Simulation summary

CuMgAuSiTe4 (I-4) by HSE06+D3 -> volume per atom 27.7 Å³/atom
ZnInGaTe4 (I-4) by DFT-r2SCAN -> volume per atom 32.4 Å³/atom
PrPd2O4 (I41/a) by DFT-PBEsol -> volume per atom 12.5 Å³/atom
Ga₂C₄As₂N₂H₁₆S₇ (No. 15) by r²SCAN+rVV10 -> volume per atom 13.0 Å³/atom
Mg6RhAg5 (Immm) by DFT-r2SCAN -> volume per atom 17.4 Å³/atom
Nb₃Se₂ (No. 139) by vdW-DF-cx -> volume per atom 19.1 Å³/atom
Cu₄TiTe₄ (No. 215) by r²SCAN+rVV10 -> volume per atom 23.4 Å³/atom
Ba₂Zn₃In₅ (No. 72) by DFT-r2SCAN -> volume per atom 26.5 Å³/atom
orthorhombic chromium orthovanadate (No. 63) by DFT-HSE06 -> volume per atom 11.5 Å³/atom [observed: volume 11.38 Å³/atom (diffraction)]
monoclinic LuAM by DFT-HSE06 -> volume per atom 13.0 Å³/atom
TaVO₄ (No. 109) by DFT-r2SCAN -> volume per atom 11.1 Å³/atom
CsAu3Se2 (P-3m1) by rev-vdW-DF2 -> volume per atom 30.1 Å³/atom [observed: volume 29.64 Å³/atom (diffraction)]
Pr5CuBi3 (P63/mcm) by r²SCAN+rVV10 -> volume per atom 29.6 Å³/atom
Ga₂Al₂SnSb₂Se (No. 42) by r²SCAN+rVV10 -> volume per atom 27.8 Å³/atom
Fe₅Co₆Si (No. 71) by DFT-r2SCAN -> volume per atom 11.3 Å³/atom
Ag₂Al₂SeS₃ (No. 5) by DFT-r2SCAN -> volume per atom 22.0 Å³/atom
TiSnTe₄ (No. 36) by HSE06+D3 -> volume per atom 27.4 Å³/atom
LaNi₅Si₂ (No. 71) by DFT-r2SCAN -> volume per atom 13.9 Å³/atom
Ba3Lu4O9 (R3) by r²SCAN0 -> volume per atom 16.1 Å³/atom [observed: volume 16.24 Å³/atom (diffraction)]
PuRh₂Si₂ (No. 139) by DFT-r2SCAN -> volume per atom 16.6 Å³/atom
PbGeS₂ (No. 26) by r²SCAN+rVV10 -> volume per atom 23.1 Å³/atom
Y₂Mn₅Co₁₂ (No. 166) by DFT-r2SCAN -> volume per atom 13.5 Å³/atom
Ca₂Pd₂Cu (No. 71) by DFT-r2SCAN -> volume per atom 20.5 Å³/atom
RbOH·H₂O (No. 36) by optB86b-vdW -> volume per atom 11.5 Å³/atom